PET-OMat-S+D3(BJ) (machine-learned potential) predicts that K₂PtC₂ (space group P3̄m1) (biaxial ε∥ = -1%, (0001) plane) has an average volume per atom of 23.0 A^3/atom.
r2SCAN gives NaBiF4 (space group R-3m) an average volume per atom of 14.8 A^3/atom.
PBEsol gives TiBiFe₂O₆ (space group R3) (uniaxial [11̄00] strain of +1.6%) (remark: not the ground state) an average volume per atom of 11.5 A^3/atom.
PBEsol gives Hf₂N (space group P4₂/mnm) (biaxial ε∥ = +0.75%, (001) plane) an average volume per atom of 15.2 A^3/atom.
PBE predicts that MgMn5Ir2 (space group Amm2) (remark: doubtful) has an average volume per atom of 13.3 A^3/atom.
PBEsol gives NaLaAl₂Ge₂ (space group Pmm2) an average volume per atom of 23.2 A^3/atom.
GFN1-xTB (tight binding) predicts that ordered Ge₀.₅Si₁.₅C₃ (space group R3m) has an average volume per atom of 10.7 A^3/atom.
r2SCAN predicts that HgZnSe2 (space group P3m1) (+1% biaxial strain in the (0001) plane) has an average volume per atom of 26.4 A^3/atom.
r2SCAN gives CoNiAl₂ (space group P2₁) an average volume per atom of 11.9 A^3/atom.
PBEsol gives ordered In₀.₂Ga₀.₈P (space group I4̄m2) an average volume per atom of 21.1 A^3/atom.
MACE-MPA-0+D3(BJ) (machine-learned potential) predicts that tetragonal KHF₂ (uniaxial [110] strain of +0.75%) has an average volume per atom of 14.0 A^3/atom. In the lab, unstrained KHF2 (I4/mcm) shows a volume of 13.68 Å³/atom (diffraction).
PW91 predicts that RbLuSe₂ (space group R3̄m) has an average volume per atom of 29.9 A^3/atom. Experiment gives it a volume of 29.06 Å³/atom (153 K, diffraction).
PBEsol+D3(BJ) predicts that SnGeO4 (space group Cmmm) (-1% biaxial strain in the (001) plane) has an average volume per atom of 10.8 A^3/atom.
PBE predicts that CdSnSe2 (space group R-3m) has an average volume per atom of 25.8 A^3/atom.
PET-OMAD-S (machine-learned potential) predicts that Co₂ZrSi₆ (space group P3̄m1) (biaxial ε∥ = -1%, (112̄0) plane) has an average volume per atom of 14.2 A^3/atom.
PBEsol gives TaTiN₂ (space group P6̄) an average volume per atom of 10.8 A^3/atom.
PBEsol predicts that Ti₄Co₇Ge₆ (space group Im3̄m) (uniaxial [111] strain of +1%) has an average volume per atom of 12.8 A^3/atom.
PBEsol predicts that Zn₂PF (space group P6̄m2) has an average volume per atom of 16.4 A^3/atom.
PBE predicts that ordered In₀.₇₅Ga₀.₂₅P₀.₂₅Sb₀.₇₅ (space group Pmm2) has an average volume per atom of 32.2 A^3/atom.
r²SCAN+rVV10 gives hexagonal close-packed Li (uniaxial [112̄0] strain of -2%) an average volume per atom of 20.9 A^3/atom. When unstrained Li (P63/mmc) is measured, the volume is 21.34 Å³/atom (78 K, diffraction).
PET-OMat-S (machine-learned potential) gives Co₃NiSi₈ (space group C2/m) an average volume per atom of 12.8 A^3/atom.
PBEsol gives ordered Zr₀.₅Ti₀.₅Si₂ (space group Amm2) an average volume per atom of 15.2 A^3/atom.
optB88-vdW gives ordered Hf₀.₅Zr₀.₅Cl₄ (space group P2) (biaxial ε∥ = +0.5%, (001) plane) an average volume per atom of 26.8 A^3/atom.
PBE predicts that La3Co4Ge4 (space group Immm) has an average volume per atom of 19.1 A^3/atom.